DFT results

1. La2MoN2O2 (space group P-6m2, #187): DFT-PBEsol a-axis length 3.484 Å, lattice constant c 9.871 Å, D_calc 6.943 g cm⁻³, ⟨d_NN⟩ 2.210 Å, shortest La–neighbor distance in the first coordination shell 2.363 Å, longest La–X distance (X = first-shell neighbor) 2.586 Å
2. B2 TiPt: EAM (force field) compression modulus 170 GPa
3. Sr2SbNbO6 (space group Pmm2, #25): DFT-r2SCAN mean atomic volume 16.9 Å3/atom
4. high-temperature cubic Ni3Sn: LAK density of states within about 0.2 eV of the Fermi energy 0.711 states/eV per atom, average Fermi velocity 4.686 10⁵ m/s
5. YGa3O6 (space group R3, #146): SevenNet-l3i5 (machine-learned potential) mean atomic volume 11.1 Å3/atom
6. HfV2C2Si (space group P3m1), -1.2% biaxial strain in the (0001) plane: DFT-PBE density of states within about 0.2 eV of the Fermi energy 0.674 states/eV per atom, strain energy 3.738 meV atom⁻¹, mean in-plane stress (negative in compression) -3.379 GPa
7. SbBPAs (space group R3m, #160): DFT (LDA) mean atomic volume 17.8 Å3/atom
8. 2H-SiC (space group P6_3mc, #186), (0001) biaxial strain, ε = -1.5%: DFT-r2SCAN m_e* 0.35 m_0; vs observed: unstrained SiC (6H, P63mc): electron mass = 0.69 m_e
9. MgZn3O4 (space group Cm), +2.4% biaxial strain in the (100) plane, other dimensions held: HSE06@PBE calculated band gap E_g 2.99 eV; vs observed: MgZn3O4 (alloy, P63mc): band gap = 3.83 eV (film, optical absorption)
10. PdAg2 (space group Immm, #71): DFT-PBE mean atomic volume 16.9 Å3/atom
11. Hf3Zr2N5 (space group R-3m, #166), +1.5% strain applied along the [010] axis: DFT (LDA) density of states within about 0.2 eV of the Fermi energy 0.296 states/eV per atom, strain energy 3.136 meV atom⁻¹, uniaxial normal stress (compression negative) 5.828 GPa
12. Ga3Al2Sb5 (space group R3m, #160): DFT (LDA) (remark: doubtful: it includes the strain energy of another functional's geometry) E_form -0.12 eV/atom